- Ti6RuPd [#200]: hybrid DFT (HSE06) calculated electronic band gap 0.00 eV
- Ru3Co3Ni2 [Immm], on the lattice of Fe3Co3Ni2: hybrid DFT (HSE06) calculated electronic band gap 0.00 eV
- TaRu [P4/mmm]: TM calculated electronic band gap 0.00 eV
- Pd2SiS6 [C2/m]: DFT-PBEsol calculated electronic band gap 0.41 eV
- C5H13O3P [P21/c], at 2 GPa: r2SCANh calculated electronic band gap 6.92 eV
- HfTiVSe6 [Cm], +1.5% uniaxial strain along [010]: HSE06+D3(BJ) calculated electronic band gap 0.00 eV
- epsilon-Au3In: vdW-DF3-opt2 calculated electronic band gap 0.00 eV
- NiRu3Co2 [Amm2], +4.5% biaxial strain in the (100) plane: MGGAC calculated electronic band gap 0.00 eV
- ScPb2TaO6 [P4/mmm]: revTPSS calculated electronic band gap 2.03 eV
- CdSn5Te6 [#12], (001) plane strained biaxially by +2%: BLYP calculated electronic band gap 0.00 eV
- Nb2Pt2Se5Te3 [#156], using the Ti2Pt2Se5Te3 cell parameters: DFT (LDA) calculated electronic band gap 0.00 eV
- Cr2TiTe2Se2 [#8], -0.5% strain applied along the [100] axis: PBEsol+DMFT calculated electronic band gap 0.00 eV
- Ca2MnS3 [#12], 6 GPa: hybrid DFT (HSE06) calculated electronic band gap 2.44 eV
- cubic NiP2 [#205]: hybrid DFT (HSE06) calculated electronic band gap 0.00 eV [experimental value: NiP2 (C2/c): optical gap = 0.73 eV (298 K)]
- Ti2MoAl3 [#65]: WC calculated electronic band gap 0.00 eV
- SnSeS [#127], using the PbSeS cell parameters: HISS+SOC calculated electronic band gap 0.00 eV [experimental value: SnSeS (alloy, P-3m1): band gap = 1.59 eV (nanostructure, diffuse reflectance)]